crystal; space group; system; theory; remark; result; experiment
BeZnSeTe; Pmm2; -; SCAN; -; calculated smallest valence-to-conduction band gap at the same k-point 1.729 eV; -
NiVN2Br2; P-6m2; -; rev-vdW-DF2; -; V/N 16.3 A^3/atom; -
half-Heusler ScPdSb; F-43m; -; LDA; doubtful: the gap is so narrow that the bands may be inverted; hole effective mass (harmonic mean over directions) 0.292 m0; -
GeSi₂; I4̄m2; (001) in-plane biaxial strain of -0.5%; GFN1-xTB (tight binding); -; V/N 22.6 A^3/atom; -
NbMoCSi; R3m; -2.4% biaxial strain in the (11-20) plane; r²SCAN; -; strain along the (112̄0) plane normal 3.140 %; -
monoclinic GaAlO₃; C2/m; under +6.75% shear between [001] and [010]; LDA; -; calculated energy band gap 3.34 eV; GaAlO3 (alloy, R-3c): band gap 6.45 eV (film, XPS energy-loss onset)
MgLa₄HgSe₈; I4̄; -; PBE+D3(BJ); -; calculated smallest valence-to-conduction band gap at the same k-point 0.827 eV; -
GeSi₅N₈; Pm; (001) in-plane biaxial strain of +2%; PBEsol; -; mean in-plane normal stress in the tension-positive convention 8.353 GPa; -